DFT results

Calculations on Ni7Ru (P-6m2) with MACE-MPA-0 (machine-learned potential) yield a volume per atom of 11.4 Å³/atom.

With SOGGA, we obtain for CuFe3Sb4Te4 (Pm) (remark: not the ground state) a volume per atom of 26.9 Å³/atom.

Calculations on MoS8Ta2W (Pmm2) with rVV10 yield a volume per atom of 19.3 Å³/atom.

With PBEsol, we obtain for Nb6TaZr (Amm2) a volume per atom of 18.0 Å³/atom.

With PBEsol, we obtain for Mn3Fe4Co (Pmm2) (remark: doubtful) a volume per atom of 10.0 Å³/atom.

With PET-OMAD-S (machine-learned potential), we obtain for SSc3SeTe (C2/c) a volume per atom of 20.3 Å³/atom.

Calculations on RhRu4Sc5 (P4/mmm) with PBEsol yield a volume per atom of 15.9 Å³/atom.

With PET-OMAD-S (machine-learned potential), we obtain for CaLa2Zn (Immm) a volume per atom of 29.4 Å³/atom.

Calculations on K2NaBP2 (C2/m) with AM05 yield a volume per atom of 27.2 Å³/atom. In the lab, K2NaBP2 (C2/m) shows a volume of 27.16 Å³/atom (diffraction).

Calculations on GaGe4Ni2Sc4 (C2/m) with PBEsol yield a volume per atom of 16.3 Å³/atom.

Calculations on Ag2Cu3 (Fmmm) with PBEsol yield a volume per atom of 13.5 Å³/atom.

Calculations on AlFeMn2 (Fm-3m) with PET-OMat-S (machine-learned potential) (remark: not the ground state) yield a volume per atom of 12.2 Å³/atom.